{"compound": "GaBSi4As2", "space_group": "I-4", "method": "WC", "remark": "doubtful: it includes the strain energy of another functional's geometry", "E_f [eV per atom]": 0.05}
{"compound": "MnFeCo3PtNi2", "space_group": "P2/m", "system": "+3.6% biaxial strain in the (001) plane, other dimensions held", "method": "HSE06", "magnetic moment per atom [μB per atom]": 1.90}
{"compound": "orthorhombic Hf2Zn3Al3", "space_group": "Pmmm", "experiment": "Hf2Zn3Al3 (alloy, Pm-3m): formation enthalpy = -360.8 kJ/mol (300 K, direct drop calorimetry)", "method": "r2SCAN", "E_f [eV per atom]": -0.40}
{"compound": "orthorhombic Ca3CrN3", "space_group": "Cmcm", "method": "PBEsol", "magnetic moment per atom [μB per atom]": 0.11}
{"compound": "chalcopyrite CuBSe2", "system": "+1% isotropic strain within the (100) plane", "method": "LDA", "theoretical lowest direct bandgap [eV]": 1.416}
{"compound": "trigonal Ag7Si2", "space_group": "P-3m1", "method": "WC", "D(E) averaged from about 0.2 eV below to about 0.2 eV above E_F [states/eV per atom]": 0.260}
{"compound": "orthorhombic In6AlGaAs8", "space_group": "Amm2", "system": "in the In6AlGaSb8 lattice", "method": "r2SCAN", "theoretical bandgap energy [eV]": 0.00}
{"compound": "tetragonal PrTeCl", "space_group": "P4/nmm", "method": "HSE06", "magnetic moment per atom [μB per atom]": 0.67}
{"compound": "α-cristobalite-like CO2", "space_group": "P41212", "experiment": "CO2 (dry ice, Pa-3): density = 1560 kg/m³", "method": "PBEsol", "theoretical density [g/cc]": 3.219, "mean distance to the closest neighbouring atom [Å]": 1.374, "a-axis length [Å]": 4.029, "c-axis length [Å]": 5.596, "mean C-site bond distance (CN = 4) [Å]": 1.396}
{"compound": "triclinic SrAg2SiTe3Se", "space_group": "P1", "method": "HSE12", "theoretical lowest direct bandgap [eV]": 0.705, "harmonic mean of the directional hole effective masses [mₑ]": 0.277}
{"compound": "Ru11Si5", "space_group": "Pm-3m", "method": "LDA", "D(E) averaged from about 0.4 eV below to about 0.4 eV above E_F [states/eV per atom]": 0.978, "highest spin moment of any atom [μ_B]": 0.000}
{"compound": "tetragonal Ta2Ti2BiSb", "space_group": "I4mm", "method": "r2SCAN", "theoretical bandgap energy [eV]": 0.00}
{"compound": "orthorhombic CdPbAs2", "space_group": "Ama2", "method": "WC", "E_f [eV per atom]": 0.08}
{"compound": "monoclinic SrCaIr2O6", "space_group": "C2/m", "method": "HSE06", "E_f [eV per atom]": -1.69}
{"compound": "trigonal Sr4Ag4AsPBi2", "space_group": "P3m1", "method": "PET-MAD-S 1.6 (machine-learned potential)", "atomic volume [Å3/atom]": 27.1}
{"compound": "tetragonal HfSiSe", "space_group": "P4/nmm", "system": "+1% isotropic strain within the (100) plane", "method": "PET-OMat-S (machine-learned potential)", "min. optical phonon freq. at Γ (imag. as negative) [cm^-1]": 85.50}
{"compound": "MgCd3Se3Te", "space_group": "Amm2", "system": "on the lattice of MgZn3Se3Te", "method": "HSEsol", "remark": "doubtful: a control may not isolate what it is meant to, or may not be quite as described", "average electron effective mass [mₑ]": 0.15}
{"compound": "γ-TaNO", "method": "HSE06", "minimum first-shell coordination distance d_min of O [Å]": 1.908, "maximum distance from O to its first-shell neighbors [Å]": 1.973}
{"compound": "tetragonal MnFe2Pt2Ni5", "space_group": "P4/mmm", "system": "uniaxially strained by -1% along [100]", "method": "PBEsol+DMFT", "maximum long-time d-shell magnetic moment in the paramagnetic phase [μ_B]": 3.281, "largest instantaneous d-electron local moment [μ_B]": 3.495}
{"compound": "tetragonal Ru2VO6", "space_group": "P42/mnm", "method": "r2SCAN", "D(E) averaged from about 0.4 eV below to about 0.4 eV above E_F [states/eV per atom]": 0.578}
{"compound": "HfSi5CGe5", "space_group": "P3m1", "method": "rSCAN", "D(E) averaged from about 0.4 eV below to about 0.4 eV above E_F [states/eV per atom]": 0.243}
{"compound": "tetragonal MgAu2CoC", "space_group": "P4/mmm", "method": "PBEsol", "magnetic moment per atom [μB per atom]": 0.17}
{"compound": "trigonal ZnBiP", "space_group": "P3m1", "method": "MACE-MPA-0 (machine-learned potential)", "E_f [eV per atom]": 0.12}
{"compound": "orthorhombic Sr3GeO", "space_group": "Pnma", "system": "+0.75% isotropic strain within the (001) plane", "method": "PBEsol", "theoretical lowest direct bandgap [eV]": 0.320}